Experiment gives ScFe2 (Fd-3m) a volume of 14.53 Å³/atom (diffraction).
Task: estimate the DFT (PBEsol) result for hexagonal Laves phase ScFe2 (no spin).
Answer: cell volume per atom 12.9 Å³ per atom

Task: estimate the DFT (PBEsol) result for PtNiGa2 (No. 123) (-1.2% biaxial strain in the (001) plane).
Answer: cell volume per atom 13.3 Å³ per atom

Task: estimate the vdW-DF-cx result for SrTiO2Se (No. 25).
Answer: cell volume per atom 17.5 Å³ per atom

Task: estimate the r2SCAN meta-GGA result for La5Sb3 (No. 193).
Answer: cell volume per atom 33.2 Å³ per atom

Task: estimate the DFT (PBEsol) result for TaSbO5 (No. 10).
Answer: cell volume per atom 12.2 Å³ per atom

Task: estimate the PET-OMAD-S (machine-learned potential) result for CoCuTe4 (P21/c).
Answer: cell volume per atom 21.6 Å³ per atom

Task: estimate the r2SCAN+rVV10 result for monoclinic InSe (No. 12).
Answer: cell volume per atom 26.8 Å³ per atom

Task: estimate the DFT (PBEsol) result for In2Ga3B3N8 (No. 6).
Answer: cell volume per atom 10.0 Å³ per atom

In the lab, unstrained BN (F-43m) shows a volume of 5.91 Å³/atom (diffraction).
Q: What does DFT (PBE) give for BN (F-43m) (-1.5% biaxial strain in the (111) plane)?
A: The cell volume per atom is 5.8 Å³ per atom.

When unstrained BeO (P63mc) is measured, the volume is 6.90 Å³/atom (diffraction).
Task: estimate the DFT-LDA result for wurtzite BeO (P63mc) (-1% biaxial strain in the (0001) plane).
Answer: cell volume per atom 6.5 Å³ per atom

Q: What does PBE+U give for Ag2CrI6O18 (R-3)?
A: The cell volume per atom is 15.4 Å³ per atom.

Task: estimate the DFT-LDA result for In4ScAlN6 (No. 156) (at 15 GPa).
Answer: cell volume per atom 13.1 Å³ per atom

Q: What does MACE-MPA-0 (machine-learned potential) give for RhCo3 (No. 25) (+1.5% uniaxial strain along [001])?
A: The cell volume per atom is 12.0 Å³ per atom.

Task: estimate the PBE+U result for CsBaFeO3 (No. 64).
Answer: cell volume per atom 20.0 Å³ per atom

Q: What does PET-OMat-S (machine-learned potential) give for MnGa4 (No. 229) (+1.2% biaxial strain in the (001) plane)?
A: The cell volume per atom is 17.9 Å³ per atom.

Task: estimate the DFT (PBEsol) result for Ga2CS (No. 160) (+2% uniaxial strain along [0001]).
Answer: cell volume per atom 16.5 Å³ per atom

Q: What does PET-OMat-S (machine-learned potential) give for Sc2AlGa2N5 (No. 160)?
A: The cell volume per atom is 10.2 Å³ per atom.

Q: What does DFT (PBEsol) give for Pt2Pd2GeSi3 (No. 6) (-0.8% biaxial strain in the (001) plane)?
A: The cell volume per atom is 14.9 Å³ per atom.

Q: What does r2SCAN meta-GGA give for In2Ga2P3As (R3m) (-1.5% uniaxial strain along [0001])?
A: The cell volume per atom is 23.4 Å³ per atom.

Q: What does MACE-MPA-0 (machine-learned potential) give for La4Zr3O12 (No. 148) (-0.5% biaxial strain in the (0001) plane)?
A: The cell volume per atom is 14.1 Å³ per atom.

Task: estimate the DFT (PBE) result for Sc5AlN6 (No. 12) (+2% biaxial strain in the (001) plane).
Answer: cell volume per atom 11.4 Å³ per atom

Q: What does DFT (PBEsol) give for HfNbIr2O8 (No. 12) (+1% uniaxial strain along [001])?
A: The cell volume per atom is 11.3 Å³ per atom.

Task: estimate the MACE-MPA-0 (machine-learned potential) result for ScNbNi2 (No. 6) (-1.5% uniaxial strain along [001]).
Answer: cell volume per atom 15.4 Å³ per atom

Q: What does MACE-MPA-0 (machine-learned potential) give for Sc3BiO6 (No. 146) (+1% uniaxial strain along [0001])?
A: The cell volume per atom is 13.2 Å³ per atom.

Measurements on Fe (Im-3m) find a volume of 11.64 Å³/atom (10 K, diffraction).
Task: estimate the MACE-MPA-0 (machine-learned potential) result for bcc Fe (No. 229).
Answer: cell volume per atom 11.9 Å³ per atom

Task: estimate the DFT (PBE) result for CuAu-type NiPt.
Answer: cell volume per atom 13.4 Å³ per atom

Experiment gives Be2C (Fm-3m) a volume of 6.77 Å³/atom (diffraction).
Q: What does MACE-MPA-0 (machine-learned potential) give for Be2C (No. 225)?
A: The cell volume per atom is 6.5 Å³ per atom.

Q: What does PBE+D3(BJ) give for In2Ga3AlAs6 (No. 156)?
A: The cell volume per atom is 25.3 Å³ per atom.

Q: What does PET-OMat-S (machine-learned potential) give for In3AsSb2 (No. 119)?
A: The cell volume per atom is 34.2 Å³ per atom.

Task: estimate the SCAN result for TiTaNbCo9 (No. 99) (+3% biaxial strain in the (110) plane).
Answer: cell volume per atom 11.9 Å³ per atom

Task: estimate the DFT (PBEsol) result for CaZn3O4 (No. 38) (-2% biaxial strain in the (010) plane).
Answer: cell volume per atom 13.4 Å³ per atom

Task: estimate the r2SCAN meta-GGA result for GeSi9C4 (Cm) (+0.5% biaxial strain in the (100) plane).
Answer: cell volume per atom 14.3 Å³ per atom